Simulation summary

[LAK] Pt in Fm-3m, at 16 GPa: DOS within ~0.2 eV of E_F = 1.694 states/eV per atom, mean carrier speed at the Fermi energy = 4.375 10⁵ m/s
[GW (G0W0@PBE)] tetragonal perovskite potassium niobium oxide: calculated energy gap = 2.7 eV
[rigid-ion Morse (force field)] perovskite gadolinium scandate, -3% uniaxial strain along [100]: volume = 13 A^3/atom [measured: unstrained GdScO3 (Pnma): volume 12.47 Å³/atom (diffraction)]
[DFT-PBEsol] alpha-cristobalite GeO2 in P41212, +2.4% biaxial strain in the (001) plane: unit cell dimension a = 5.100 angstrom, c lattice constant = 7.118 angstrom, density ρ = 3.754 g cm⁻³, nearest-neighbor distance averaged over all atoms = 1.752 angstrom, shortest O–X distance (X in the first shell) = 1.752 angstrom, maximum distance from O to its first-shell neighbors = 1.756 angstrom [measured: unstrained GeO2 (phase not stated): density 4.228 g/cm³ (298 K); unstrained GeO2 (α-cristobalite type, P41212): a = 4.99, c = 7.06 Å]